* tetragonal SrZrO<sub>2</sub>S (P4/mmm): PBE volume 18.2 Å³ per atom
* monoclinic NaCrO<sub>2</sub> (C2/m), -1.5% uniaxial strain along [001]: PBEsol volume 9.9 Å³ per atom
* rhombohedral NaLiTaNbO<sub>6</sub> (R3), +1.5% biaxial strain in the (0001) plane: PBE volume 12.0 Å³ per atom
* wurtzite GaP (P6<sub>3</sub>mc), +1% uniaxial strain along [11-20]: GFN1-xTB (tight binding) volume 22.6 Å³ per atom [measured: unstrained GaP (F-43m): volume = 20.24 Å³/atom (diffraction)]
* monoclinic In<sub>4</sub>Ga<sub>2</sub>P<sub>3</sub>Sb<sub>3</sub> (Cm): LAK volume 29.5 Å³ per atom
* monoclinic ZrTa<sub>4</sub>C<sub>5</sub> (C2/m): PBE volume 11.5 Å³ per atom
* orthorhombic Co<sub>2</sub>PtPd (Cmmm): PET-OMat-S (machine-learned potential) volume 13.4 Å³ per atom
* Ti5Co11 (P4mm): MEAM (force field) volume 12.0 Å³ per atom